Nb$_{2}$CAs [Pmc2$_{1}$], at 4.5 GPa by PBEsol → density of states N(E) averaged over approximately E$_{F}$ ± 0.2 eV 0.411 states/eV per atom
α-SnSe [Pnma], +2.4% biaxial strain in the (100) plane by rev-vdW-DF2 → hole effective mass m$_{h}$* harmonically averaged over directions 0.318 m₀, strain energy E$_{s}$ 7.303 meV atom⁻¹, mean biaxial stress (tension positive) 1.685 GPa [experiment: unstrained SnSe (orthorhombic Pnma (layered, black-phosphorus-like)): hole mass 0.2 m_e (Shubnikov-de Haas oscillations)]
Al4PAs3 [Amm2], +1.8% shear strain between [001] and [010] by PBEsol → mean nearest-neighbour distance 2.415 Å, shortest Al–neighbor distance in the first coordination shell 2.383 Å, largest Al–ligand distance in the first coordination shell 2.472 Å
MnLa$_{2}$Se$_{2}$Te$_{2}$, 2D form by r²SCAN → net magnetization 0.71 μB/atom